First-principles data

Crystal	Space group	System	Theory	Result	experimental value
BiSbSTe2	Imm2, no. 44	-	PBEsol	ΔHf -0.02 eV/atom	-
Sb3Se4	P63/m, no. 176	-	PET-OMat-S (machine-learned potential)	cell volume per atom 28.6 Å³ per atom	-
alpha-manganese sulphate	-	-1.2% biaxial strain in the (001) plane	PET-OMat-S (machine-learned potential)	strain energy 1.532 meV per atom; avg. in-plane stress (+ = tension) -1.623 GPa	-
ilmenite-type zinc metasilicate	-	+2% biaxial strain in the (10-10) plane	PBEsol	electron effective mass 0.33 m_e	-
CdCaPH	P63mc, no. 186	-1% biaxial strain in the (0001) plane	HSE06	calculated lowest direct bandgap 2.507 eV; harmonic average of the effective mass of holes over crystal directions 0.561 m_e; strain energy 1.500 meV per atom; avg. in-plane stress (+ = tension) -1.208 GPa	-
In3S4	Cmmm, no. 65	-3% uniaxial strain along [010]	vdW-DF-cx	cell volume per atom 22.6 Å³ per atom	unstrained In3S4 (Fd-3m): volume 22.02 Å³/atom (diffraction)
Pt7Au2	P-31m, no. 162	-	r²SCAN+rVV10	ΔHf 0.04 eV/atom	-
ZnCdMg2Te4	Cm, no. 8	-	HLE17	electron effective mass 0.19 m_e	-
C7H4I2Se	P21/m, no. 11	-	DD-RSH-CAM	calculated lowest direct bandgap 2.146 eV	-
Cs2SI2Br4	I4/mmm, no. 139	-	TASK	electron effective mass 0.55 m_e	-
YLuBi2	P4/mmm	-	PET-OMat-S (machine-learned potential)	frequency of the lowest Γ-point optical mode (negative values denote imaginary frequencies) 39.71 cm^-1	-
HfMgN2	P3m1, no. 156	-0.5% biaxial strain in the (11-20) plane	PBEsol	strain energy 0.728 meV per atom; avg. in-plane stress (+ = tension) -1.910 GPa	-
LiGeBiSe3	P3m1, no. 156	-	MACE-MPA-0 (machine-learned potential)	cell volume per atom 24.3 Å³ per atom	-
Au5AgCo	R3m, no. 160	spins ferromagnetic	r²SCAN	ΔHf 0.06 eV/atom	-
FeAcNaH6	P3m1, no. 156	-	PBEsol	calculated lowest direct bandgap 0.640 eV	-
PdCo3Au3In5	P3m1	-	r²SCAN	cell volume per atom 19.3 Å³ per atom	-